Formula	Symmetry	System	Method	Remark	Result	expt.
Rb2LiAlF6	P-3m1, No. 164	-2% biaxial strain in the (11-20) plane	GGA-PBEsol	-	energy relative to the unstrained cell 2.553 meV/atom; mean in-plane stress, positive in tension -1.455 GPa	-
ordered In0.25Ga0.75P	R3m, No. 160	-	r²SCAN	without LO-TO splitting	highest zone-center phonon 385 cm⁻¹	-
Y7ScO4	C2	-	HSE	-	volume 19.6 Å³ per atom	-
BaNi2Si2	C2/m, No. 12	-	PBEsol+DMFT	-	largest lasting moment of a d shell in the paramagnet 0.031 μB; largest instantaneous moment of a d shell 0.945 μB; mass enhancement of the quasiparticles 1.116	-
lanthanum yttriate (LaYO3)	P63/mmc, No. 194	-	GGA-PBEsol	-	volume 16.3 Å³ per atom	-
InAl3As3Sb	P3m1, No. 156	-	LDA	-	hole mass (harmonic mean over directions) 0.184 m_e	-
1T-niobium(IV) selenide	P-3m1, No. 164	-	optPBE-vdW	-	volume 23.0 Å³ per atom	NbSe2 (P-6m2): volume = 21.56 Å³/atom (diffraction)
HgCd3S2Te2	P3m1, No. 156	-	r²SCAN	-	volume 30.2 Å³ per atom	-
Sr4N2Se	Cmcm	-	PET-OMat-S (machine-learned potential)	-	bulk modulus 48 GPa	-
Fe6Al3VSi2	Cmmm, No. 65	-	AM05	-	calculated band gap 0.00 eV	-
YAu	Cmcm, No. 63	-	rMS-RPBEl	-	volume 23.9 Å³ per atom	YAu (Pm-3m): volume = 22.54 Å³/atom (diffraction)
In2AlP2As	I-4m2, No. 119	at 1 GPa	r²SCAN	-	calculated band gap 1.45 eV	-
KVOBr3Cl	P1	-0.75% biaxial strain in the (001) plane	GGA-PBEsol	doubtful	mean electronic relative permittivity 5.135; long-wavelength refractive index (mean over directions) 2.266	-
VIr2Zn	P4/mmm, No. 123	-1% biaxial strain in the (001) plane	r²SCAN	-	strain normal to the (001) plane 1.398 %	-
Ti3AlN2	P63/mmc	-	SevenNet-l3i5 (machine-learned potential)	-	formation energy -1.43 eV per atom	-
scandium orthotantalate (ScTaO4)	I-4m2, No. 119	-	DD-RSH-CAM	-	calculated smallest direct gap 5.485 eV	-